Calculated properties

[HSE06 hybrid DFT] ordered GeS₀.₂₅Te₀.₇₅ [#160], (0001) biaxial strain, ε = +0.5%: cell length a = 8.238 Å, lattice parameter c = 10.79 Å, density = 5.539 g/cc, mean NN distance = 2.629 Å, min. Ge–1NN distance = 2.458 Å, longest center-to-vertex distance in the Ge coordination polyhedron = 3.186 Å
[LAK] FrRb₂TaTe₄ [#121]: theoretical energy band gap = 1.69 eV
[HSE06@PBE] PbMgS₂ [#156], at 4 gigapascals: theoretical Eg^dir = 1.934 eV
[r2SCAN+rVV10] Tl₂FeSe₂ [#72] (remark: not the ground state): theoretical energy band gap = 0.45 eV
[HSE06 hybrid DFT] YScAl₂N₄ [#119]: theoretical energy band gap = 2.12 eV
[vdW-DF-cx] KHCl2 [P21/m], on the lattice of TlHCl2 (remark: doubtful: it relaxed to a cell whose proportions differ from the given one's by over 8%): theoretical Eg^dir = 5.723 eV
[DFT-LDA] B2 CuZr: DOS near EF (about ±0.2 eV) = 1.335 states/eV per atom, average Fermi velocity = 3.104 10⁵ m/s
[r2SCAN+D3(BJ)] H₂TeAsF₅ [#4] (remark: doubtful): orientationally averaged effective hole mass (harmonic average) = 2.408 m_0
[LAK] SrB₂PbS₆ [#148] (remark: doubtful): orientationally averaged effective hole mass (harmonic average) = 0.956 m_0
[DFT-LDA] CaPbY₄O₈ [#216]: average volume per atom = 15.6 Å³/atom
[rVV10] ordered MnTe₀.₃₇₅Se₀.₆₂₅ [#8] (remark: not the ground state): incompressibility = 29 GPa
[HSE06 hybrid DFT] Pb₄MgS₃Se₂ [#107], [100]–[001] shear strain: +1.5% (remark: doubtful: the cells may differ in a second way, such as a distortion that only some of them made, so their differences needn't come from the stated change): theoretical energy band gap = 1.15 eV
[DFT (PBEsol)] YLuBi2 [P4/mmm]: lowest zone-center optical phonon frequency (negative if imaginary) = 43.24 cm⁻¹
[MACE-MPA-0 (machine-learned potential)] YbMn₂Ga₂ [#139] (remark: not the ground state): average volume per atom = 18.2 Å³/atom
[HSE06 hybrid DFT] Hf₂TiPd₂Ni₂Sb₄ [#6]: DOS near EF (about ±0.4 eV) = 0.224 states/eV per atom
[DFT (PBEsol)] tongbaite (Cr₃C₂), at 1.5 gigapascals: average volume per atom = 8.5 Å³/atom; vs lab value: Cr3C2 (Pnma) at ambient pressure: volume = 8.98 Å³/atom (diffraction)
[optB88-vdW] Nb2MoO6 [P-31m], P-31m order with 33% unlike pairs: DOS near EF (about ±0.4 eV) = 0.400 states/eV per atom
[r2SCAN meta-GGA] TaRuCo₂ [#123], uniaxial [100] strain of +1.2%: theoretical energy band gap = 0.00 eV
[DFT (PBEsol)] MgCrRh₂ [#123]: incompressibility = 162 GPa
[DFT (PBEsol)] Sr₂CdZnO₂Se₂ [#156]: theoretical energy band gap = 1.54 eV
[PET-OMAD-S (machine-learned potential)] LaPtPb₂Si [#107], uniaxial [110] strain of -2.4%: E_strain = 2.642 meV/atom, uniaxial stress (+ tensile, − compressive) = -1.559 GPa
[DFT (PBEsol)] Sc₂CoRh₃Sn₂ [#69], uniaxial [100] strain of +1.5%: average volume per atom = 15.9 Å³/atom
[DFT-LDA] BaGdS₂ [#166], (0001) biaxial strain, ε = -2.4%: DOS near EF (about ±0.2 eV) = 1.083 states/eV per atom, average Fermi velocity = 2.038 10⁵ m/s, spin polarization near EF = -72.12 %, largest atomic spin magnetic moment = 6.786 μB
[r2SCAN meta-GGA] Fe₅Pb [#123], (110)-layered antiferromagnetic order: total magnetic moment per atom = 0.00 μ_B/atom